Within r²SCAN+D3(BJ), Mo4S5Se3 in P3m1 (+1% biaxial strain in the (0001) plane) (remark: doubtful) is found to have a direction-averaged optical dielectric constant of 12.60 and a direction-averaged n(0) of 3.550. trigonal Cr$_{2}$K$_{3}$NaO$_{8}$ (+3% axial strain along [0001] at fixed cross-section) was studied in PBEsol, where its direction-averaged optical dielectric constant equals 2.801, its direction-averaged n(0) equals 1.673 and its birefringence Δn (n$_{e}$ − n$_{o}$) equals 0.004. As measured, unstrained Cr2K3NaO8 (hexagonal, P-3m1) has a refractive index of 1.7278 (at 589 nm, in the basal plane). BiTeCl in P63mc (+4.5% biaxial strain in the (0001) plane, other dimensions held) was studied in PBE+D3(BJ) (remark: doubtful), where its direction-averaged optical dielectric constant equals 8.913 and its direction-averaged n(0) equals 2.985. Mg2ZnO3 in P-3m1 was studied in PBE+D3(BJ), where its direction-averaged optical dielectric constant equals 3.665, its direction-averaged n(0) equals 1.914 and its birefringence Δn (n$_{e}$ − n$_{o}$) equals -0.018. Within PBEsol+D4, lime (CaO) is found to have a direction-averaged optical dielectric constant of 3.862. In the lab, it shows an electronic permittivity of 3.28 (NaCl type). chalcopyrite AgGaS$_{2}$ in I$\bar{4}$2d (at p = 4 GPa) was studied in r2SCAN, where its direction-averaged optical dielectric constant equals 6.454 and its direction-averaged n(0) equals 2.540. When AgGaS2 (I-42d) at ambient pressure is measured, the electronic permittivity is 5.7 (optical reflectivity). When AgGaS2 (chalcopyrite, I-42d) at ambient pressure is measured, the refractive index is 2.4. sphalerite SeZn (biaxial ε$_{∥}$ = +1%, (001) plane) was studied in PBEsol (remark: doubtful), where its direction-averaged optical dielectric constant equals 7.457 and its direction-averaged n(0) equals 2.731. Experimentally, unstrained SeZn (F-43m) has an electronic permittivity of 5.7 and a refractive index of 2.4 (infrared). Within PBE, Na2NiO2 in Cmc21 (remark: doubtful) is found to have a direction-averaged optical dielectric constant of 4.639 and a direction-averaged n(0) of 2.154. BaO$_{8}$P$_{2}$Sn in C2/m (uniaxial [010] strain of -3%) was studied in PBE, where its direction-averaged optical dielectric constant equals 2.913 and its direction-averaged n(0) equals 1.707. sulvanite Cu$_{3}$S$_{4}$V was studied in r2SCAN, where its direction-averaged optical dielectric constant equals 7.034, its direction-averaged n(0) equals 2.652 and its birefringence Δn (n$_{e}$ − n$_{o}$) equals 0.000. Within PBEsol+D3(BJ), hexagonal GaN is found to have a direction-averaged optical dielectric constant of 5.896 and a direction-averaged n(0) of 2.428. Experiment gives it an electronic permittivity of 5.35 (wurtzite, high-frequency) and a refractive index of 2.5 (wurtzite). PbHgSeTe in P63mc (+1.6% biaxial strain in the (0001) plane) was studied in PBE+D3(BJ) (remark: doubtful), where its direction-averaged optical dielectric constant equals 13.34 and its direction-averaged n(0) equals 3.652. C$_{2}$SiTi in P6$_{3}$mc ((11$\bar{2}$0) in-plane biaxial strain of +1.6%, no out-of-plane cell relaxation) was studied in PBE (remark: doubtful), where its direction-averaged optical dielectric constant equals 12.85 and its direction-averaged n(0) equals 3.585. Cd8S5Se3 in P3m1 was studied in r2SCAN (remark: doubtful), where its direction-averaged optical dielectric constant equals 5.879 and its direction-averaged n(0) equals 2.425. Within PBE, TaSbO5 in Pm (+3.6% uniaxial strain along [010], other dimensions held) (remark: doubtful) is found to have a direction-averaged optical dielectric constant of 5.179 and a direction-averaged n(0) of 2.276. Within PBE, AlN in Fm-3m (-2% biaxial strain in the (111) plane) is found to have a direction-averaged optical dielectric constant of 4.943, a direction-averaged n(0) of 2.223 and a birefringence Δn (n$_{e}$ − n$_{o}$) of 0.031. Experiment gives unstrained AlN (P63mc) an electronic permittivity of 4.6. Experiment gives unstrained AlN (wurtzite, P63mc) a refractive index of 2.15 (300 K, infrared). Within PBE+D3(BJ), Janus SSeSn (remark: doubtful) is found to have a direction-averaged optical dielectric constant of 10.21. Within PBE, O$_{3}$SrTi in P4mm (at p = 3 GPa) is found to have a direction-averaged optical dielectric constant of 6.181, a direction-averaged n(0) of 2.486 and a birefringence Δn (n$_{e}$ − n$_{o}$) of 0.000. In the lab, O3SrTi (Pm-3m) at ambient pressure shows an electronic permittivity of 6.1 (from refractive index squared) and a refractive index of 2.49. In the lab, O3SrTi (phase not stated) at ambient pressure shows a size of the birefringence of 0.0024 (single crystal, fully 18O-substituted, approximate low-temperature maximum, under 1.40 kV/cm along [110], rotating analyzer). Within PBE+D3(BJ), δ-AlHO$_{2}$ in Pmn2$_{1}$ (at p = 10 GPa) is found to have a direction-averaged optical dielectric constant of 3.197 and a direction-averaged n(0) of 1.788. In experiments on AlHO2 (boehmite, Cmcm) at ambient pressure, the refractive index is 1.64 (at 589 nm, single listed index). cubic AlSb (uniaxial [111] strain of -1%) was studied in PBE (remark: doubtful), where its direction-averaged optical dielectric constant equals 12.09. In experiments on unstrained AlSb (F-43m), the electronic permittivity is 10.24. Within PBE, GeO$_{4}$Sn in Cmmm (remark: doubtful) is found to have a direction-averaged optical dielectric constant of 4.869. CuLiS in P6$_{3}$/mmc (biaxial ε$_{∥}$ = +1%, (0001) plane) was studied in r2SCAN (remark: doubtful), where its direction-averaged optical dielectric constant equals 7.159 and its direction-averaged n(0) equals 2.676. Within LDA, KMgSb in P4/nmm (remark: doubtful) is found to have a direction-averaged optical dielectric constant of 7.800 and a direction-averaged n(0) of 2.793. AlAsBN in P$\bar{6}$m2 was studied in PBE+D3(BJ) (remark: doubtful), where its direction-averaged optical dielectric constant equals 11.92.